First-principles data

compound & space group & case & functional & computed lowest direct band-gap energy E_dir [eV] & measured \\
\hline
Sn₃TeSe₅ & No. 146 & -1.5% (0001) biaxial strain & HSE06 & 1.197 & - \\
ε-InSe & - & - & HSE06+D3(BJ) & 1.175 & band gap = 1.31 eV (4 K, near-band-edge photoluminescence peak) \\
MgAgCl₃ & No. 162 & - & evGW0@r2SCAN & 5.771 & - \\
CdHgZn₂S₄ & No. 121 & - & WC & 0.908 & - \\